{"formula": "palladium phosphide PdP2", "sg": "Pa-3", "case": "using the NiP2 cell parameters", "expt.": "unstrained PdP2 (C2/c): band gap 0.65 eV", "xc": "HSE03", "computed band gap Eg [eV]": 0.77}
{"formula": "Cd4S3Se", "sg": "Pc", "xc": "PBEsol", "computed band gap Eg [eV]": 0.90}
{"formula": "KYO2", "sg": "P63/mmc", "xc": "HSE06", "computed band gap Eg [eV]": 5.76}
{"formula": "FeCo6Ni2", "sg": "Immm", "xc": "PBEsol+DMFT", "computed band gap Eg [eV]": 0.00}
{"formula": "V-Ru compound V3Ru2", "sg": "P4/mmm", "case": "biaxially strained by +2% in the (110) plane, cell otherwise fixed", "xc": "r2SCAN", "computed band gap Eg [eV]": 0.00}
{"formula": "C4H5F2NO2", "sg": "P21/c", "case": "at 1.5 GPa", "xc": "TASK", "computed band gap Eg [eV]": 6.92}
{"formula": "CaO8P2Ti", "sg": "C2/m", "case": "biaxially strained by +3.6% in the (100) plane, cell otherwise fixed", "xc": "CAM-B3LYP", "computed band gap Eg [eV]": 7.12}
{"formula": "Mg4O8SiSn", "sg": "P3m1", "case": "under uniaxial strain of +2% in the [1-100] direction, other dimensions fixed", "xc": "HSE06", "computed band gap Eg [eV]": 4.71}
{"formula": "barium copper silicide BaCu3Si", "sg": "P4/nmm", "xc": "r²SCAN+rVV10", "computed band gap Eg [eV]": 0.00}
{"formula": "Mn-Pt-Pd-Ni compound Mn5Pt2PdNi2", "sg": "P4/mmm", "xc": "PBEsol+DMFT", "computed band gap Eg [eV]": 0.00}
{"formula": "hafnium zirconium silicide HfZr2Si2", "sg": "P3m1", "xc": "HSE12s", "computed band gap Eg [eV]": 0.00}
{"formula": "As2B7InP6", "sg": "P3m1", "case": "(0001) in-plane biaxial strain of -0.8%", "xc": "PBEsol+D3(BJ)", "computed band gap Eg [eV]": 0.00}
{"formula": "yttrium indium carbide YIn3C3", "sg": "P63/mmc", "xc": "evGW0@r²SCAN", "computed band gap Eg [eV]": 0.95}
{"formula": "Ta-Co compound TaCo3", "sg": "P63/mmc", "xc": "HISS", "computed band gap Eg [eV]": 0.00}
{"formula": "Li-Cu compound Li7Cu", "sg": "Cmmm", "xc": "HISS", "computed band gap Eg [eV]": 0.00}
{"formula": "Rb-Hg-Bi compound RbHg4Bi3", "sg": "P4/mmm", "xc": "HSE06", "computed band gap Eg [eV]": 0.00}
{"formula": "TiTaSTe3", "sg": "P3m1", "xc": "HSE06", "computed band gap Eg [eV]": 0.00}
{"formula": "lithium lead manganese chloride Li2PbMnCl6", "sg": "P-1", "case": "UUD spin structure", "xc": "CAM-B3LYP", "computed band gap Eg [eV]": 7.56}
{"formula": "CdMgSSe", "sg": "R3m", "case": "under uniaxial strain of +1.5% in the [0001] direction, other dimensions fixed", "xc": "DD-r²SCANH", "computed band gap Eg [eV]": 2.81}
{"formula": "molybdenum tungsten oxide Mo3WO12", "sg": "Cm", "case": "(001) in-plane biaxial strain of +1%", "xc": "HSEsol", "computed band gap Eg [eV]": 3.09}
{"formula": "ψ-Au3In2", "case": "(10-10) in-plane biaxial strain of +0.8%", "xc": "HSE06", "computed band gap Eg [eV]": 0.00}
{"formula": "Cd3Pb3S2Se4", "sg": "P3m1", "xc": "HSE06", "computed band gap Eg [eV]": 1.78}
{"formula": "CaLaNi2Pb2", "sg": "P-3m1", "xc": "HISS", "computed band gap Eg [eV]": 0.00}
{"formula": "lithium silver tungsten oxide LiAgWO4", "sg": "I-4", "xc": "PBEsol+U", "computed band gap Eg [eV]": 2.54}
{"formula": "layered perovskite O4Sr2Ti", "case": "(001) in-plane biaxial strain of +1.5%", "expt.": "unstrained O4Sr2Ti (I4/mmm): band gap 3.25 eV (powder, photoelectrochemical photocurrent spectrum)", "xc": "mBJ", "computed band gap Eg [eV]": 2.87}
{"formula": "nickel silver fluoride NiAgF4", "sg": "Cmmm", "xc": "HSE06", "remark": "doubtful: the cells may be in different spin or electronic states, so their differences needn't come from the stated change", "computed band gap Eg [eV]": 1.73}
{"formula": "BaFeO6SbSr", "sg": "F-43m", "xc": "PBEsol+DMFT", "computed band gap Eg [eV]": 3.23}
{"formula": "AsIn2P", "sg": "P-3m1", "case": "P-3m1 ordered phase, 12% dissimilar pairs", "xc": "SCAN+rVV10", "computed band gap Eg [eV]": 0.00}
{"formula": "indium gallium phosphide In3GaP4", "sg": "Amm2", "case": "(001) in-plane biaxial strain of +1.5%", "expt.": "In0.75Ga0.25P (P63mc): band gap 1.6 eV (nanostructure, 10 K, photoluminescence assigned to band-to-band emission)", "xc": "GLLB-SC", "computed band gap Eg [eV]": 1.16}
{"formula": "Pu-Pt-Sn compound Pu2Pt2Sn", "sg": "P4/mbm", "xc": "HISS", "computed band gap Eg [eV]": 0.00}
{"formula": "niobium tungsten molybdenum sulfide NbW2MoS8", "sg": "Pmm2", "xc": "HSE06+D3(BJ)", "computed band gap Eg [eV]": 0.00}
{"formula": "TiRuSi", "sg": "P-62m", "xc": "HSE06", "computed band gap Eg [eV]": 0.00}